First-principles data

Crystal & Space group & System & Method & Calculated VBM–CBM gap [eV] & measured \\
\hline
rhombohedral Ta2WCo9 & R3m, rhombohedral & - & WC & 0.00 & - \\
Al3P2As & P3m1 & +1% uniaxial strain along [0001], other dimensions held & GW (G0W0 from PBE) & 1.92 & - \\
rhombohedral Na6InAuS4 & R-3, rhombohedral & - & DFT (PBE) & 0.97 & - \\
MnFe4Co2Ni3 & P4mm & on the lattice of MnFe4Pd2Ni3 & DFT (r2SCAN) & 0.00 & - \\
rhombohedral LiAuTa2O6 & R3, rhombohedral & using the LiAgTa2O6 cell parameters & DFT (PBEsol) & 1.57 & - \\
cubic ZrOS & F-43m, cubic & using the CeOS cell parameters & hybrid DFT (HSE06) & 2.14 & - \\
TaMo3As4 & Cmc21 & +2.25% shear strain between [001] and [010] & SCAN & 0.00 & - \\
orthorhombic Cu2NiSn & Pmmn, orthorhombic & (001) biaxial strain, ε = +1.5% & DFT (PBE) & 0.00 & - \\
orthorhombic ordered Sn0.5Si0.5O2 & Cmmm, orthorhombic & - & DFT (r2SCAN) & 3.02 & - \\
rhombohedral KRbCd2O3 & R-3m, rhombohedral & - & HSEsol & 0.83 & - \\
monoclinic Au6In4SnBi & C2/m, monoclinic & (010) biaxial strain, ε = -1.2% & DFT (r2SCAN) & 0.00 & - \\
fluorite-type SrCl2 & Fm-3m, cubic & - & GW (G0W0 from PBE) & 7.55 & band gap = 7.5 eV \\
monoclinic ordered W0.5Mo0.5Se2 & Pm, monoclinic & - & DFT-LDA & 0.00 & W0.5Mo0.5Se2 (monolayer, P63/mmc): optical gap = 1.57 eV (monolayer, 300 K, photoluminescence) \\
tetragonal ordered Sc0.5In0.5N & P4/mmm, tetragonal & - & hybrid DFT (HSE06) & 1.07 & - \\
rock-salt LiCl & Fm-3m, cubic & - & PBE+D4 & 6.37 & band gap = 9.4 eV (rock salt, mostly low-temperature values) \\
α-MgH2 & P4_2/mnm, tetragonal & - & DFT-LDA & 3.41 & - \\